At the r2SCAN level, Ga$_{2}$NP (100) (space group #31) (7.0 Å thick film) shows an ionization potential of 5.84 eV.
At the HSE06 level, a sheet of GeBiSbTe4 (space group R3m) (2 layers) (remark: doubtful) shows an ionization potential of 4.95 eV.
According to PBEsol, ordered In$_{0.75}$Ga$_{0.25}$P (010) (space group #8) (8.1 Å thick film) has an ionization potential of 5.41 eV.
At the LDA level, a 2D sheet of α-germanium monoselenide (2-layer stack) shows an ionization potential of 4.78 eV. Experimentally, GeSe (orthorhombic (GeS-type, Pnma)) has an ionisation energy of 5.47 eV (photoemission).